formula	space group	case	method	calculated direct band gap [eV]	expt.
ordered MoS0.5Te1.5	Pmn2_1	two-dimensional structure, 2-layer stack	mTASK	0.771	-
Ge6Se8Sn	R-3	two-dimensional structure, 1 layer thick	SOGGA	0.872	-
Pb4SnSTe4	Cm	-	HSE03	0.671	-
aluminum monophosphide (001)	P4_2/mnm	d_slab = 7.8 Å	DFT-HSE06	3.008	bulk AlP (phase not stated): smallest direct gap 3.62 eV (77 K)
cadmium monosulfide	P4_2/mnm	-	GW (G₀W₀@r2SCAN)	2.339	CdS (wurtzite, P63mc): band gap 2.42 eV (at Γ)
BrF2NaSn	P2_1/m	-	DFT-PBEsol	3.155	-
KAuTe2	P4/mbm	(100) surface, 12.1 Å film	DFT (LDA)	0.943	-
BeZnSe2	Pmc21	(010) surface, 6.6 Å film	DFT-HSE06	3.514	-
AuPSr (110)	P2_13	d_slab = 9.3 Å	DFT-r2SCAN	0.868	-
Mg2SSe4Zn3 (010)	Cm	d_slab = 4.0 Å	DFT-r2SCAN	3.310	-
copper silver sulfide (100)	Pnma	d_slab = 15.9 Å	sX-LDA	0.864	bulk AgCuS (room-temperature orthorhombic (beta), Cmc21): band gap 1.25 eV (powder, 300 K, diffuse reflectance)
cesium tetrafluoroarsenite (100)	C2	d_slab = 19.0 Å	HSEsol+SOC	6.283	-
MgS3SeZn3 (11-20)	P3m1	d_slab = 9.7 Å	DFT-HSE06	3.413	-
AgBr4ClPb2 (100)	C2/m	d_slab = 17.8 Å	HSE12	3.503	-
As2Ba2Mg (100)	Cmc2_1	d_slab = 6.8 Å	DFT-HSE06	0.672	-
Cd2SnO4	C2/m	(100) surface, 10.0 Å film	DFT (LDA)	0.866	-
caesium lead bromide (100)	Cmcm	d_slab = 6.7 Å	HISS+SOC	1.679	-
RhSbSe4	C2/m	sheet, 4 layers	HSE06+D3	1.435	-
Ba2CaS3 (100)	Immm	d_slab = 6.4 Å	DFT-HSE06	2.048	-
BaLi2SiTe4 (100)	I-42m	d_slab = 15.0 Å	DFT-PBEsol	0.990	-
Br6Ga2Ra	R3	two-dimensional structure, 2-layer stack	rev-vdW-DF2	3.212	-
CaO8V2Zr (100)	I-4m2	d_slab = 3.5 Å	GW (G₀W₀@r2SCAN)	6.257	-
Al2Ga3InN6	P31m	-	GW (G₀W₀@r2SCAN)	3.462	-
Cd3Mg2STe4 (11-20)	R3m	d_slab = 4.5 Å	DFT-HSE06	3.187	-